| formula | symmetry | case | lab value | functional | remark | result |
|---|---|---|---|---|---|---|
| FeCo₃ | P6₃/mmc | - | - | PBEsol | - | density of electronic states g(E) within roughly 0.2 eV on either side of the Fermi level 1.177 states/eV per atom; degree of spin polarisation around E_F -52.15 %; modulus of rigidity (Hill average) 78.62 GPa; Hill-averaged Young's modulus 211.3 GPa; stiffness matrix element C11 345.7 GPa; stiffness matrix element C12 220.4 GPa |
| LuCo₂Ga₂ | I4/mmm | - | - | r2SCAN | - | enthalpy of formation -0.35 eV atom⁻¹ |
| AlTe | Fm-3m | - | - | TASK | - | density of electronic states g(E) within roughly 0.2 eV on either side of the Fermi level 0.396 states/eV per atom; ⟨v_F⟩ 10.66 10⁵ m/s |
| CsVAs2O7 | C2 | - | - | WC | - | net magnetic moment μ 0.18 μB per atom |
| ZnIrF₆ | R-3 | - | - | SevenNet-0 (machine-learned potential) | without LO-TO splitting | highest-frequency Γ mode without LO–TO splitting 581 cm^-1 |
| bismuthinite (bismuth trisulfide) | - | - | formation enthalpy = -143.1 kJ/mol (298 K, tabulated standard enthalpy of formation) | rev-vdW-DF2 | - | enthalpy of formation -0.49 eV atom⁻¹ |
| BaSrPt2Sn6 | Amm2 | - | - | WC | doubtful: it includes the strain energy of another functional's geometry | enthalpy of formation -0.69 eV atom⁻¹ |
| ordered Ga₀.₈Al₀.₂Sb | Cm | under uniaxial strain of -0.75% in the [0001] direction | - | r2SCAN | - | average volume per atom 28.9 A^3/atom |